First-principles data

According to LAK, monoclinic TiPtTe4 (space group P2/m) has an electronic density of states near the Fermi level (within about 0.2 eV) of 0.473 states/eV per atom.
According to LDA, monoclinic MoSeTe (space group C2/m) has an electronic density of states near the Fermi level (within about 0.2 eV) of 0.329 states/eV per atom.
According to WC, tetragonal ScNbRuIn (space group P4mm) has an electronic density of states near the Fermi level (within about 0.2 eV) of 0.815 states/eV per atom and an average electron speed at the Fermi level of 2.369 10⁵ m/s.
At the PBEsol level, cubic Be4OsGe (space group F-43m) (at the lattice parameters of Be4FeGe) shows an electronic density of states near the Fermi level (within about 0.2 eV) of 0.138 states/eV per atom, a polycrystalline shear modulus in the Voigt-Reuss-Hill approximation of 110.1 GPa, a polycrystalline Young's modulus (Hill) of 291.2 GPa, a c11 of 528.2 GPa, a c12 of 145.6 GPa and a c44 of 74.75 GPa.
According to HISS, orthorhombic Sc4P3S (space group Cmmm) has an electronic density of states near the Fermi level (within about 0.2 eV) of 0.169 states/eV per atom.
At the PBEsol level, Fe2Si (space group P-3m1) (+1% biaxial strain in the (0001) plane, other dimensions held) shows an electronic density of states near the Fermi level (within about 0.2 eV) of 0.601 states/eV per atom, a spin polarisation near the Fermi level of 48.76 %, a largest local magnetic moment (spin contribution) of 2.541 μ_B, a magnetocrystalline anisotropy energy E_MCA (positive favors an easy axis) of -0.045 meV/atom, a K_u of -0.677 MJ/m³ and an orbital moment m_orb of the most strongly magnetic element of 0.014 μ_B.
At the OFR2 level, cubic Fe7Ru (space group Fm-3m) shows an electronic density of states near the Fermi level (within about 0.2 eV) of 1.369 states/eV per atom, a spin polarisation near the Fermi level of -40.49 % and a largest local magnetic moment (spin contribution) of 2.849 μ_B.
At the HSE06 level, UCu2Si2 (space group P4/nmm) shows an electronic density of states near the Fermi level (within about 0.2 eV) of 0.235 states/eV per atom, a spin polarisation near the Fermi level of 24.48 % and a largest local magnetic moment (spin contribution) of 2.012 μ_B. In the lab, UCu2Si2 (I4/mmm) shows an ordered moment of 2 μB (for U, neutron powder diffraction).
At the MS-B86bl level, Zn2Fe3Ge (space group R-3m) (spins up-up-down) shows an electronic density of states near the Fermi level (within about 0.2 eV) of 0.568 states/eV per atom, a spin polarisation near the Fermi level of -9.62 % and a largest local magnetic moment (spin contribution) of 2.193 μ_B.
At the r²SCAN level, orthorhombic Fe2PtPd3Rh2 (space group Pmmm) shows an electronic density of states near the Fermi level (within about 0.2 eV) of 0.621 states/eV per atom, a spin polarisation near the Fermi level of 7.06 % and a largest local magnetic moment (spin contribution) of 3.421 μ_B.
At the LDA level, orthorhombic Ru3Ir (space group Pmm2) shows an electronic density of states near the Fermi level (within about 0.2 eV) of 0.816 states/eV per atom and an average electron speed at the Fermi level of 5.789 10⁵ m/s.
According to LDA, KTiF2Cl2 (space group P4/mmm) has an electronic density of states near the Fermi level (within about 0.2 eV) of 0.438 states/eV per atom, a spin polarisation near the Fermi level of 97.48 % and a largest local magnetic moment (spin contribution) of 0.903 μ_B.